Calculated properties

Task: estimate the GGA-PBEsol result for ordered Hg$_{0.25}$Zn$_{0.75}$S$_{0.75}$Te$_{0.25}$ (space group Cm).
Answer: heat of formation -0.51 eV atom⁻¹

Task: estimate the r²SCAN result for an atomically thin sheet of molybdenum diselenide (MoSe$_{2}$) (-2% biaxial strain in its plane) (remark: without LO-TO splitting).
Answer: highest-frequency Γ mode without LO–TO splitting 360 cm^-1

Q: What does LDA give for ordered W$_{0.75}$Mo$_{0.25}$O$_{3}$ (space group P4/mmm) (+1% biaxial strain in the (110) plane)?
A: The energy relative to the unstrained structure is 3.516 meV per atom and the ⟨σ$_{∥}$⟩ (tension positive) is 4.391 GPa.

Q: What does revTPSS give for RuPd$_{2}$Pt$_{3}$Si$_{3}$ (ruthenium palladium platinum silicide) (space group Amm2) (remark: doubtful: it includes the strain energy of another functional's geometry)?
A: The heat of formation is -0.65 eV atom⁻¹.

Q: What does LDA give for rock-salt PbSe (space group Fm-3m) (at 4 GPa)?
A: The volume per atom is 25.8 Å³ per atom.
Measurements on PbSe (Fm-3m) at ambient pressure find a volume of 28.67 Å³/atom (298 K, diffraction).

Task: estimate the SevenNet-l3i5 (machine-learned potential) result for Sr3MgNb2O9 (space group P-3m1).
Answer: volume per atom 13.4 Å³ per atom

Q: What does GGA-PBEsol give for SrSnO$_{2}$ (strontium tin oxide) (space group R3m)?
A: The volume per atom is 18.5 Å³ per atom.

Task: estimate the LDA result for AgCuMn$_{2}$As$_{2}$ (silver copper manganese arsenide) (space group Pm) (-1.5% uniaxial strain along [100]).
Answer: computed band-gap energy 0.00 eV

Task: estimate the GGA-PBEsol result for Mg4Se3Te (space group P3m1).
Answer: elastic-constant Debye temperature T$_{D}$ 218.1 K

Task: estimate the GGA-PBE result for Ta$_{3}$NbFe$_{2}$C (tantalum niobium iron carbide) (space group Fd-3m).
Answer: volume per atom 14.3 Å³ per atom

Q: What does PET-OMat-S (machine-learned potential) give for Ga$_{3}$PAsSb (space group P3m1) (-0.75% biaxial strain in the (0001) plane)?
A: The energy relative to the unstrained structure is 1.108 meV per atom and the ⟨σ$_{∥}$⟩ (tension positive) is -0.981 GPa.

Q: What does GGA-PBE give for ZrTi3O8 (space group C2/m) (at 6 GPa)?
A: The volume per atom is 10.9 Å³ per atom.

Task: estimate the vdW-DF result for ordered Na$_{0.5}$Li$_{0.5}$BiO$_{3}$ (space group R3) (remark: doubtful: it includes the strain energy of another functional's geometry).
Answer: heat of formation -1.12 eV atom⁻¹

Task: estimate the PET-OMat-S (machine-learned potential) result for SnGe2Si3N8 (space group C2).
Answer: elastic-constant Debye temperature T$_{D}$ 688.4 K

Task: estimate the r²SCAN result for calcite lutetium borate (+2% biaxial strain in the (0001) plane).
Answer: hole effective mass (harmonic mean over directions) 1.363 mₑ and ⟨σ$_{∥}$⟩ (tension positive) 5.607 GPa

Task: estimate the SevenNet-0 (machine-learned potential) result for CoPt$_{2}$NiSi$_{4}$ (cobalt platinum nickel silicide) (space group Pm) (remark: without LO-TO splitting).
Answer: highest-frequency Γ mode without LO–TO splitting 341 cm^-1